Benchmark for C16H8F2N2O2 (P21/c)

Volume. Calculations give 9.758 Å³/atom with rVV10, 9.761 Å³/atom with r2SCAN+D3(BJ) and 9.59 Å³/atom with r2SCAN+rVV10. In the lab it is 10.04 Å³/atom (100 K, diffraction) and 10.15 Å³/atom (100 K, diffraction).